Computed values

We ran PET-OMAD-S (machine-learned potential) on MgO [Pm-3n] (-1% biaxial strain in the (001) plane) and found that its volume is 14.4 Å³ per atom. In the lab, unstrained MgO (Fm-3m) shows a volume of 9.34 Å³/atom (diffraction).
We ran DFT (PBEsol) on orthorhombic Ca2 Cu1 O3 [Immm, #71] and found that its volume is 12.3 Å³ per atom. Experimentally, it has a volume of 12.56 Å³/atom (diffraction).
When trigonal C1 Nb1 Ta1 [P3m1, #156] (biaxially strained by -3% in the (11-20) plane) is calculated with DFT (PBEsol), the density of states at the Fermi level is 0.312 states/eV per atom, the energy relative to the unstrained cell is 43.18 meV/atom and the mean in-plane stress, positive in tension is -17.03 GPa.
When Sc3InN4 [C2/m] (-1% biaxial strain in the (001) plane) is calculated with SevenNet-0 (machine-learned potential), the volume is 11.6 Å³ per atom.